Calculated properties

Calculations on Cd4 Mg2 S7 Zn1 (space group R3m, rhombohedral) with PET-MAD-S 1.6+D3(BJ) (machine-learned potential) (remark: without LO-TO splitting) yield a highest phonon wavenumber at q = 0 (without LO–TO splitting) of 410 cm-1. Calculations on P4 Si1 Tl2 Zn1 (space group I-42m, tetragonal) with MACE-MPA-0+D3(BJ) (machine-learned potential) (remark: without LO-TO splitting) yield a highest phonon wavenumber at q = 0 (without LO–TO splitting) of 399 cm-1. Calculations on Br1 Cl3 Mg2 (space group Pmm2, orthorhombic) with r2SCAN+D3(BJ) (remark: without LO-TO splitting) yield a highest phonon wavenumber at q = 0 (without LO–TO splitting) of 392 cm-1. With PBEsol, we obtain for Cd4 S2 Se3 Zn1 (space group R3m, rhombohedral) (+2% biaxial strain in the (0001) plane) (remark: without LO-TO splitting) a highest phonon wavenumber at q = 0 (without LO–TO splitting) of 285 cm-1. Calculations on Ba3 Mo1 O6 (space group C2/m, monoclinic) with r²SCAN (remark: without LO-TO splitting) yield a highest phonon wavenumber at q = 0 (without LO–TO splitting) of 759 cm-1. With r²SCAN, we obtain for C1 Ge13 (space group I-4m2, tetragonal) (remark: without LO-TO splitting) a highest phonon wavenumber at q = 0 (without LO–TO splitting) of 471 cm-1. Calculations on C1 V2 (space group P-3m1, trigonal) (-1.2% uniaxial strain along [11-20]) with PBEsol (remark: without LO-TO splitting) yield a highest phonon wavenumber at q = 0 (without LO–TO splitting) of 716 cm-1. Calculations on Zr2SnSe3Te3 (space group P3m1) with r2SCAN+rVV10 (remark: without LO-TO splitting) yield a highest phonon wavenumber at q = 0 (without LO–TO splitting) of 238 cm-1. Calculations on InAl3BAs5 (space group R3m) with PET-OMat-S (machine-learned potential) (remark: without LO-TO splitting) yield a highest phonon wavenumber at q = 0 (without LO–TO splitting) of 607 cm-1. Calculations on Cd1 Hg3 S1 Se2 Te1 (space group Cm, monoclinic) with Stillinger-Weber (force field) (remark: without LO-TO splitting) yield a highest phonon wavenumber at q = 0 (without LO–TO splitting) of 330 cm-1. With PBEsol, we obtain for B7 P4 Sb3 (space group R3m, rhombohedral) (remark: without LO-TO splitting) a highest phonon wavenumber at q = 0 (without LO–TO splitting) of 784 cm-1. Calculations on hexagonal CrSi2 with SevenNet-l3i5 (machine-learned potential) (remark: without LO-TO splitting) yield a highest phonon wavenumber at q = 0 (without LO–TO splitting) of 391 cm-1. In experiments on it, the highest zone-centre phonon is 456 cm⁻¹ (single crystal, 295 K, circularly polarised Raman). Calculations on Al2 Nb1 S8 Ta1 (space group Immm, orthorhombic) with SevenNet-l3i5 (machine-learned potential) (remark: without LO-TO splitting) yield a highest phonon wavenumber at q = 0 (without LO–TO splitting) of 448 cm-1. Calculations on Mo5 W1 (space group C2/m, monoclinic) with EAM (force field) (remark: without LO-TO splitting) yield a highest phonon wavenumber at q = 0 (without LO–TO splitting) of 283 cm-1. With PBEsol, we obtain for C1 Ni1 Rh2 Zn1 (space group P4/mmm, tetragonal) (remark: without LO-TO splitting) a highest phonon wavenumber at q = 0 (without LO–TO splitting) of 619 cm-1. Calculations on Pt1 S6 Zr2 (space group P-3m1, trigonal) (+3% uniaxial strain along [1-100]) with HSE06+D3 (remark: without LO-TO splitting) yield a highest phonon wavenumber at q = 0 (without LO–TO splitting) of 364 cm-1.